DFT results

tin arsenide (No. 194) was studied in HSE06, where its density of states within about 0.2 eV of the Fermi energy equals 0.200 states/eV per atom. Within SevenNet-l3i5 (machine-learned potential), ZrOsGe (P-62m) is found to have a mean atomic volume of 16.9 Å³ per atom. Within PET-OMAD-S (machine-learned potential), B2PAs (No. 122) (+0.8% biaxial strain in the (100) plane) is found to have an energy difference ΔE with respect to the unstrained lattice of 1.576 meV per atom and an average in-plane stress (σxx + σyy)/2 (tensile > 0) of 2.400 GPa. Hg2SnSiAs4 (I-4) (+2% biaxial strain in the (001) plane, other dimensions held) was studied in PBEsol, where its lowest ω_opt(Γ) (< 0 if imaginary) equals 26.11 cm^-1. Within PBEsol, hexagonal vanadium disilicide (-1.2% uniaxial strain along [11-20]) is found to have a lowest ω_opt(Γ) (< 0 if imaginary) of 156.6 cm^-1. In4AlP5 (No. 82) was studied in PBEsol, where its electron band mass equals 0.08 m₀. Within SevenNet-l3i5 (machine-learned potential), Sc2InAlN4 (No. 156) is found to have a mean atomic volume of 13.9 Å³ per atom. Within PET-OMat-S (machine-learned potential), L12 TiCo3 is found to have a mean atomic volume of 11.4 Å³ per atom. Experiment gives TiCo3 (Pm-3m) a volume of 11.80 Å³/atom (diffraction). NbTiSi (No. 189) was studied in HSE06, where its theoretical bandgap energy equals 0.00 eV. Within optB88-vdW, Ti2TaRe3 (No. 156) is found to have a density of states within about 0.2 eV of the Fermi energy of 0.643 states/eV per atom. Ba3Mn2O5 (Immm) was studied in HSE06 (remark: not the ground state), where its net spin moment equals 0.69 μB per atom. Within PBEsol, Pb3Sn2Se5 (No. 71) (remark: without LO-TO splitting) is found to have a highest Γ-point phonon frequency of 146 cm^-1. Fe5Ge (No. 12) was studied in SevenNet-l3i5 (machine-learned potential), where its mean atomic volume equals 11.8 Å³ per atom. Within MACE-MPA-0 (machine-learned potential), Sc2YAlN4 (P4mm) (remark: without LO-TO splitting) is found to have a highest Γ-point phonon frequency of 718 cm^-1. In3Al2AsSb4 (No. 160) (-1.5% biaxial strain in the (0001) plane) was studied in B1WC, where its theoretical bandgap energy equals 0.39 eV. BaCaAs2 (No. 187) was studied in optB88-vdW, where its GH equals 23.89 GPa, its E_VRH equals 60.12 GPa, its elastic tensor component C11 equals 71.56 GPa, its elastic tensor component C12 equals 32.02 GPa, its elastic tensor component C13 equals 22.37 GPa and its elastic tensor component C33 equals 76.62 GPa. BaZnIn3 (I-4m2) was studied in WC, where its theoretical bandgap energy equals 0.00 eV. Within PBEsol, ScPtZn (No. 107) is found to have an elastic tensor component C13 of 102.3 GPa, an elastic tensor component C33 of 223.5 GPa, an elastic tensor component C44 of 52.87 GPa, a polarization-averaged intraband plasma energy of 3.934 eV, a Drude ħω_p (ab-plane component) of 4.365 eV and an unscreened plasma frequency along c of 2.884 eV. Nb3Ru4Ag (No. 139) was studied in SevenNet-0 (machine-learned potential), where its lowest ω_opt(Γ) (< 0 if imaginary) equals 32.89 cm^-1. Within HSE06, CuAg2In (I4/mmm) is found to have a formation energy from the elements of -0.03 eV atom⁻¹. K2TlTaSe4 (I-42m) was studied in rev-vdW-DF2 (remark: without LO-TO splitting), where its highest Γ-point phonon frequency equals 262 cm^-1. Na2AlGaS3Te (No. 1) was studied in r²SCAN, where its calculated density equals 3.042 g/cm³, its mean nearest-neighbour distance equals 2.428 Å, its lattice parameter a equals 6.376 Å, its b-axis length equals 6.434 Å, its c equals 6.624 Å and its mean nearest-neighbour (NN) distance of aluminum for a coordination number of 3 equals 2.255 Å. AgMn2InTe4 (No. 121) (+1.5% biaxial strain in the (001) plane) was studied in mBJ, where its theoretical bandgap energy equals 1.62 eV. Within r²SCAN, YAuNiGe2 (No. 119) (on the lattice of YCuNiGe2) is found to have a mean nearest-neighbour distance of 2.513 Å and a mean bond length between the Au site and its 4 nearest neighbours of 2.418 Å.